Simulation summary

Calculations on D03-ordered Fe3Al with B3LYP yield an enthalpy of formation of -0.1 eV atom⁻¹. When it is measured, the formation enthalpy is -78 kJ/mol, or -0.202 eV/atom (assessed experimental data). Calculations on InTe (indium telluride) (Fm-3m, No. 225) with BEEF-vdW yield an a of 6.367 Å. As measured, InTe (Fm-3m) has a = 6.177 Å (298 K).